DFT-HSE06 gives In2AlGaP3As in Cm, No. 8 (-1% isotropic strain within the (010) plane) a calculated direct gap Eg,dir of 1.850 eV.
DFT (LDA) gives half-Heusler TaFeSb in F-43m, No. 216 (+0.8% isotropic strain within the (111) plane) a cell volume per atom of 16.7 Å3/atom.
DFT-r2SCAN gives zinc manganese fluoride (ZnMnF6) in R-3, No. 148 a minimum optical phonon frequency ω_min at the Γ point (imaginary modes negative) of 132.4 cm⁻¹.
DFT-r2SCAN predicts that TiSi3C4 in P-4m2 has a calculated band-gap energy of 1.34 eV.
DFT-r2SCAN predicts that nine-layer rhombohedral BaRuO3 (-0.8% [0001] uniaxial strain) has a density of states within about 0.4 eV of the Fermi energy of 0.593 states/eV per atom, an energy difference ΔE with respect to the unstrained lattice of 0.607 meV atom⁻¹ and a σ (uniaxial, tension positive) of -1.778 GPa.
DFT-PBEsol predicts that L12 NiAu3 has a λep of 0.125 and an electronic MFP λe (T = 300 K) of 23.23 nm.
DFT-PBEsol predicts that intermetallic Pt4Au in I4/m, No. 87 has a cell volume per atom of 15.4 Å3/atom.
Measurements on unstrained CuCd2InSe4 (alloy, F-43m) find a band gap of 1.05 eV. PBEsol+D3(BJ) gives copper cadmium indium selenide (CuCd2InSe4) in Cm, No. 8 ((010) biaxial strain, ε∥ = +2%, ε⊥ = 0) a calculated band-gap energy of 0.00 eV.
MACE-MPA-0 (machine-learned potential) predicts that indium gold arsenide (In4AuAs5) in Imm2, No. 44 has a shear modulus (VRH average) of 19.40 GPa, a VRH Young's modulus of 51.94 GPa, a maximum zone-centre phonon frequency ω_max of the modelled cell of 211.2 cm⁻¹, a Poisson's ratio (Hill) of 0.338, a speed of sound (longitudinal, polycrystalline) of 3.662 km s⁻¹ and a shear sound speed (polycrystalline) of 1.810 km s⁻¹.
DFT-PBEsol predicts that potassium silver zirconium selenide (KAg3ZrSe4) in P-43m, No. 215 has an E_form of -0.70 eV/atom.
PET-MAD-S 1.6 (machine-learned potential) predicts that rubidium potassium chloride (Rb2KCl3) in P-3m1, No. 164 has a minimum optical phonon frequency ω_min at the Γ point (imaginary modes negative) of 58.61 cm⁻¹.
DFT (LDA) predicts that strontium lead oxide (SrPb3O4) in I4mm, No. 107 (remark: doubtful: it relaxed to a cell whose proportions differ from the given one's by over 8%) has an effective mass of electrons of 0.41 m_0.